DFT results

r2SCAN+U run on CuMn3O4 in Cmmm finished: V/N = 10.7 Å³ per atom
r2SCAN+rVV10 run on Y3RuSb4 in R-3m, no spin finished: V/N = 25.9 Å³ per atom
r2SCAN+rVV10 run on Sc2(SeO3)3 in R3m, #160 finished: V/N = 15.4 Å³ per atom; vs experiment: Sc2(SeO3)3 (P63/m): volume = 15.68 Å³/atom (diffraction)
r²SCAN run on cubic Na3PSe4 finished: V/N = 24.3 Å³ per atom
r2SCAN+rVV10 run on AgAu4Zn4Ga in P4/m finished: V/N = 15.6 Å³ per atom
r2SCAN+rVV10 run on InAlNbSe5 in C2, #5 finished: V/N = 25.4 Å³ per atom
r2SCAN+rVV10 run on GeTeSe4 in Cm finished: V/N = 29.4 Å³ per atom
r2SCAN+U run on BaCoO2 in P3121 finished: V/N = 16.8 Å³ per atom; vs experiment: volume = 16.62 Å³/atom (diffraction)
r2SCAN+U run on CoFe2In3AlO10 in R3m finished: V/N = 11.6 Å³ per atom
r²SCAN run on Co2Sn3Te3 in R-3, #148 finished: V/N = 23.8 Å³ per atom
r2SCAN+rVV10 run on CuPdTe3 in P21/m finished: V/N = 24.6 Å³ per atom
r²SCAN run on ordered Rb0.25K0.5Li0.25Ge0.5Si0.5 in Pnma, #62 finished: V/N = 29.8 Å³ per atom
r²SCAN run on Y3BO3N2 in R3m, #160 finished: V/N = 14.0 Å³ per atom
r2SCAN+rVV10 run on SrCd2Sb2 in P-3m1, #164 finished: V/N = 30.2 Å³ per atom; vs experiment: volume = 30.04 Å³/atom (diffraction)
r²SCAN run on PaSc3Ir4Sb4 in P-43m, #215 finished: V/N = 21.8 Å³ per atom
r²SCAN run on TaNb7Mn16Sn8 in I4mm finished: V/N = 16.8 Å³ per atom
r2SCAN+U run on CuMoF5 in C2/c, #15 finished: V/N = 13.7 Å³ per atom
r2SCAN+rVV10 run on BeNiHfS4 in Pnma, #62, no spin finished: V/N = 17.0 Å³ per atom
r2SCAN+rVV10 run on Ta2Se3 in P21/m finished: V/N = 19.9 Å³ per atom
r²SCAN run on Ga5Ge2 in Cmc21 finished: V/N = 23.1 Å³ per atom
r2SCAN+rVV10 run on Ba4Sb2Se in I-42d, #122 finished: V/N = 38.8 Å³ per atom
r²SCAN run on ZnMoN2 in P3m1 finished: V/N = 10.2 Å³ per atom
r2SCAN+rVV10 run on V5Te4 in C2/m, #12 finished: V/N = 21.5 Å³ per atom
r²SCAN run on WIr3Si4 in Pmc21, #26 finished: V/N = 14.3 Å³ per atom
r2SCAN+rVV10 run on MoSn3As6 in P21, #4 finished: V/N = 24.1 Å³ per atom
r²SCAN run on V4MnNiIrSn in R-3m finished: V/N = 14.2 Å³ per atom
r2SCAN+rVV10 run on SiSe in Pnma finished: V/N = 21.9 Å³ per atom
r2SCAN+rVV10 run on ErZrSbO5 in P21/c, #14 finished: V/N = 13.6 Å³ per atom
r2SCAN+U run on ZnMo4O8 in C2, #5 finished: V/N = 13.0 Å³ per atom
r²SCAN run on Nb2SiO5 in P63/mmc finished: V/N = 10.9 Å³ per atom
r2SCAN+rVV10 run on WZn3As4 in P-1 finished: V/N = 18.2 Å³ per atom
r2SCAN+rVV10 run on Cu5InTe4 in P1, #1 finished: V/N = 23.1 Å³ per atom